{"compound": "In₂Cu₂Co₂TiZr", "space_group": "P4̄m2", "method": "DFT-PBEsol", "remark": "without LO-TO splitting", "highest zone-center phonon [cm⁻¹]": 237}
{"compound": "HfCdCu₂S₂Se₂", "space_group": "Fmm2", "method": "HISS", "calculated smallest direct gap [eV]": 2.696}
{"compound": "Hg₂LiBSe₄", "space_group": "I4̄", "system": "-3% biaxial strain parallel to (001)", "method": "DFT (r2SCAN)", "remark": "doubtful", "mean electronic relative permittivity": 8.246, "long-wavelength refractive index (mean over directions)": 2.872}
{"compound": "Ti4NiPd", "space_group": "P4/mmm", "method": "mBEEF", "density of states within about 0.2 eV of the Fermi level [states/eV per atom]": 0.678}
{"compound": "Ba₂Li₂SbAs", "space_group": "P6̄m2", "method": "PET-OMat-S+D3(BJ) (machine-learned potential)", "lowest optical phonon at the zone centre (negative if imaginary) [cm⁻¹]": 64.54}
{"compound": "Mg2AsSbO6", "space_group": "R-3", "method": "EV93", "electron effective mass [electron masses]": 0.45}
{"compound": "epsilon-FeSi-type nickel monosilicide", "lab value": "NiSi (Pnma): volume = 12.15 Å³/atom (diffraction)", "method": "PET-MAD-S 1.6 (machine-learned potential)", "volume [Å³ per atom]": 11.2}
{"compound": "Cu₃CoNiTa", "space_group": "R3m", "method": "DFT (r2SCAN)", "volume [Å³ per atom]": 12.1}
{"compound": "Pt₂NaTe₃", "space_group": "R3̄m", "method": "r²SCAN+SOC", "calculated band gap [eV]": 0.32}
{"compound": "NiYSb", "space_group": "F4̄3m", "system": "-2.4% biaxial strain parallel to (001)", "lab value": "unstrained NiYSb (F-43m): volume = 20.96 Å³/atom (diffraction)", "method": "DFT-PBEsol", "volume [Å³ per atom]": 19.8}
{"compound": "AuNiIrBa", "space_group": "R3m", "method": "DFT (r2SCAN)", "density [g/cm³]": 10.54, "mean distance to the nearest neighbour [Å]": 2.674, "lattice constant a [Å]": 4.413, "lattice constant c [Å]": 16.40, "mean distance from the Au site to its 6 nearest neighbours [Å]": 2.613}
{"compound": "Sc2S3", "space_group": "R-3", "system": "at 2 GPa", "lab value": "Sc2S3 (Fddd) at ambient pressure: band gap = 2.8 eV", "method": "hybrid DFT (HSE06)", "calculated band gap [eV]": 2.38}
{"compound": "YCuO₂", "space_group": "C2/m", "method": "DFT (r2SCAN)", "volume [Å³ per atom]": 15.3}
{"compound": "AuPSeS", "space_group": "P1", "method": "r²SCAN+D3(BJ)", "remark": "doubtful", "hole mass (harmonic mean over directions) [m_e]": 0.803}
{"compound": "Zn₃HgCdS₅", "space_group": "Imm2", "system": "keeping the CdHgZn₃Se₅ lattice", "method": "DFT (r2SCAN)", "mean distance to the nearest neighbour [Å]": 2.502, "mean distance from the S site to its 4 nearest neighbours [Å]": 2.541}
{"compound": "indium disilicate (In₂Si₂O₇)", "space_group": "C2/m", "system": "-1% uniaxial strain parallel to [001]", "method": "hybrid DFT (HSE06)", "lowest optical phonon at the zone centre (negative if imaginary) [cm⁻¹]": 109.6}
{"compound": "In₄GaAs₃P₂", "space_group": "R3m", "system": "at 2 GPa", "method": "GFN1-xTB (tight binding)", "volume [Å³ per atom]": 25.4}
{"compound": "HP1-SiS2", "space_group": "P21/c", "method": "r²SCAN+D3(BJ)", "lowest optical phonon at the zone centre (negative if imaginary) [cm⁻¹]": 83.49}
{"compound": "YO₂", "space_group": "C2/m", "method": "DD-r²SCANH", "calculated smallest direct gap [eV]": 7.069}
{"compound": "W₂InCsO₈", "space_group": "P3̄m1", "system": "-3% biaxial strain parallel to (101̄0)", "method": "GAM", "mean electronic relative permittivity": 2.820, "long-wavelength refractive index (mean over directions)": 1.679}
{"compound": "AgPdO₂", "space_group": "Pmmm", "system": "+2% biaxial strain parallel to (001)", "method": "PBEsol+DMFT", "largest lasting moment of a d shell in the paramagnet [μB]": 0.007, "largest instantaneous moment of a d shell [μB]": 0.870, "mass enhancement of the quasiparticles": 1.018}
{"compound": "BiNb₂Cs₃O₉", "space_group": "P3̄m1", "method": "DFT-PBEsol", "electron effective mass [electron masses]": 0.35}
{"compound": "Ba2ZrGeO6", "space_group": "P4/mmm", "method": "rigid-ion Morse (force field)", "bulk modulus [GPa]": 182}
{"compound": "Sr₄TeS₃", "space_group": "Pm3̄m", "method": "DFT (r2SCAN)", "density [g/cm³]": 3.921, "mean distance to the nearest neighbour [Å]": 3.121, "lattice constant a [Å]": 6.242, "mean distance from S to its 6 nearest neighbours [Å]": 3.121, "mean distance from Te to its 6 nearest neighbours [Å]": 3.121}